First-principles data

Task: estimate the HSE06+D3(BJ) result for C18H10Cl2O2Te2 (space group P-1, #2).
Answer: computed smallest direct gap 1.492 eV

Q: What does WC give for chalcopyrite AlCuS2 (space group I-42d, #122)?
A: The computed band gap is 2.01 eV.
Measurements on AlCuS2 (I-42d) find a band gap of 3.5 eV (chalcopyrite, 298 K).

Q: What does DFT-HSE06 give for Zr4FeCu3 (space group P4/mmm)?
A: The computed band gap is 0.00 eV.

Q: What does DFT-HSE06 give for ordered SnZn0.5Cd0.5Te2 (space group P3m1, #156) (+1% biaxial strain parallel to (0001))?
A: The computed smallest direct gap is 0.666 eV.

Task: estimate the WC result for Pb2Hg2SeTe3 (space group P-4m2).
Answer: computed band gap 0.55 eV

Task: estimate the DFT-HSE06 result for MnGa2Se4 (space group I-4) (+1% uniaxial strain along [001]).
Answer: largest spin moment on one atom 4.493 μB, median energy of the optical transitions 6.345 eV, energy relative to the unstrained cell 0.272 meV/atom and uniaxial stress, positive in tension 0.324 GPa
Measurements on unstrained MnGa2Se4 (I-4) find an ordered moment of 4.8 μB (for Mn, neutron powder diffraction at 4.2 and 3 K).

Q: What does MS1 give for thortveitite-type Y2Si2O7?
A: The volume is 13.2 Å³ per atom.
Experimentally, Y2Si2O7 (C2/m) has a volume of 12.91 Å³/atom (100 K, diffraction).

Task: estimate the DFT-HSE06 result for MnSrP (space group P4/nmm, #129) (under 4.5 GPa) (remark: doubtful: the cell isn't fully relaxed).
Answer: volume 20.8 Å³ per atom

Q: What does LDA (VWN) give for NiTa3 (space group Pm-3n, #223) (in the Ta3Ru lattice) (remark: doubtful: the average over energy may be far from the value at the Fermi level itself, and can even change the other way)?
A: The density of states within about 0.2 eV of the Fermi level is 1.032 states/eV per atom.

Q: What does SevenNet-l3i5 (machine-learned potential) give for Au6Si (space group R-3m, #166)?
A: The formation energy is 0.09 eV per atom.

Q: What does DFT-PBEsol give for SrNiSO6 (space group P312)?
A: The volume is 11.4 Å³ per atom.

Task: estimate the PET-OMat-S (machine-learned potential) result for Pd2Nb (space group Immm, #71).
Answer: shear modulus (Hill average) 72.08 GPa, Young's modulus (Hill average) 191.1 GPa, Poisson's ratio (Hill average) 0.325, longitudinal speed of sound in a polycrystal 5.128 km/s, transverse speed of sound in a polycrystal 2.610 km/s and elastic Debye temperature 345.6 K